When GaAl2N2P in Cm, no. 8 (under biaxial strain of +2.4% in the (100) plane) is calculated with DFT-r2SCAN, the unit cell dimension a is 11.06 Å, the lattice parameter b is 3.440 Å, the c-axis lattice parameter is 4.849 Å, the crystallographic density D_x is 3.638 g/cm³, the ⟨d_NN⟩ is 1.994 Å and the shortest Ga nearest-neighbour distance is 2.011 Å.
We ran DFT-r2SCAN on NiCu2Al in P4/mmm and found that its unit cell dimension a is 3.537 Å, its c-axis lattice parameter is 3.720 Å, its crystallographic density D_x is 7.592 g/cm³ and its ⟨d_NN⟩ is 2.501 Å.
When LaScIn2O6 in R-3 is calculated with DFT-r2SCAN, the unit cell dimension a is 5.529 Å, the c-axis lattice parameter is 17.16 Å, the crystallographic density D_x is 5.586 g/cm³, the ⟨d_NN⟩ is 2.151 Å, the shortest In nearest-neighbour distance is 2.114 Å and the maximum distance from In to its first-shell neighbors is 2.301 Å.
We ran r2SCAN+rVV10 on rhombohedral graphite (C) in R-3m and found that its unit cell dimension a is 2.457 Å, its c-axis lattice parameter is 9.999 Å, its crystallographic density D_x is 2.288 g/cm³, its ⟨d_NN⟩ is 1.419 Å, its shortest C nearest-neighbour distance is 1.419 Å and its maximum distance from C to its first-shell neighbors is 1.419 Å. As measured, it has a = 2.46, c = 10.03 Å (graphite 3R). As measured, C (phase not stated) has a density of 3.52 g/cm³ (single crystal, 298 K, listed as crystal).
When copper niobate (CuNb2O6) in P-1, no. 2 is calculated with DFT-r2SCAN (remark: not the ground state), the unit cell dimension a is 3.848 Å, the lattice parameter b is 5.149 Å, the c-axis lattice parameter is 6.470 Å, the crystallographic density D_x is 5.134 g/cm³, the ⟨d_NN⟩ is 1.868 Å and the average distance d_avg from O to the 2 nearest atoms is 1.926 Å. When CuNb2O6 (phase not stated) is measured, the density is 5.6 g/cm³.
When ottemannite (tin sesquisulfide) in Pnma, no. 62 (+1.5% [010] uniaxial strain) is calculated with DFT-HSE06, the unit cell dimension a is 9.179 Å, the lattice parameter b is 3.798 Å, the c-axis lattice parameter is 14.52 Å, the crystallographic density D_x is 4.379 g/cm³, the ⟨d_NN⟩ is 2.551 Å and the shortest S nearest-neighbour distance is 2.502 Å. Measurements on Sn2S3 (Pnma) find a = 8.864, b = 3.747, c = 14.02 Å (diffraction, on the paper's own axes). Measurements on unstrained Sn2S3 (ottemannite, Pnma) find a density of 4.87 g/cm³ (synthetic).
When LaYRu2Co2B4 in C222, no. 21 (+1.5% [100] uniaxial strain) is calculated with DFT-r2SCAN, the unit cell dimension a is 5.411 Å, the lattice parameter b is 9.746 Å, the c-axis lattice parameter is 5.322 Å, the crystallographic density D_x is 6.994 g/cm³, the ⟨d_NN⟩ is 2.260 Å and the shortest Co nearest-neighbour distance is 2.054 Å.
We ran DFT-PBEsol on ordered Sc0.25In0.5Al0.25N in R3m, no. 160 (under biaxial strain of +2% in the (0001) plane) and found that its unit cell dimension a is 3.222 Å, its c-axis lattice parameter is 30.58 Å, its crystallographic density D_x is 6.478 g/cm³, its ⟨d_NN⟩ is 2.231 Å, its shortest Sc nearest-neighbour distance is 2.238 Å and its maximum distance from Sc to its first-shell neighbors is 2.247 Å.
When CoMo3 in Immm, no. 71 is calculated with DFT-r2SCAN, the unit cell dimension a is 3.139 Å, the lattice parameter b is 4.338 Å, the c-axis lattice parameter is 8.627 Å, the crystallographic density D_x is 9.803 g/cm³, the ⟨d_NN⟩ is 2.647 Å and the shortest Co nearest-neighbour distance is 2.677 Å.
We ran DFT-HSE06 on ordered In0.4Al0.6As in I-4m2, no. 119 (at 2 GPa) and found that its unit cell dimension a is 4.095 Å, its c-axis lattice parameter is 29.00 Å, its crystallographic density D_x is 4.680 g/cm³, its ⟨d_NN⟩ is 2.481 Å, its shortest As nearest-neighbour distance is 2.450 Å and its maximum distance from As to its first-shell neighbors is 2.595 Å.
We ran DFT-r2SCAN on ZnHfO3 in R3c, no. 161 (+1.5% [1-100] uniaxial strain) and found that its unit cell dimension a is 5.335 Å, its c-axis lattice parameter is 14.27 Å, its crystallographic density D_x is 8.356 g/cm³, its ⟨d_NN⟩ is 2.002 Å, its shortest Zn nearest-neighbour distance is 1.985 Å and its maximum distance from Zn to its first-shell neighbors is 2.001 Å.
When tantalum arsenide (TaAs) in P-6m2, no. 187 is calculated with DFT-r2SCAN, the unit cell dimension a is 3.412 Å, the c-axis lattice parameter is 3.453 Å, the crystallographic density D_x is 12.21 g/cm³ and the ⟨d_NN⟩ is 2.619 Å.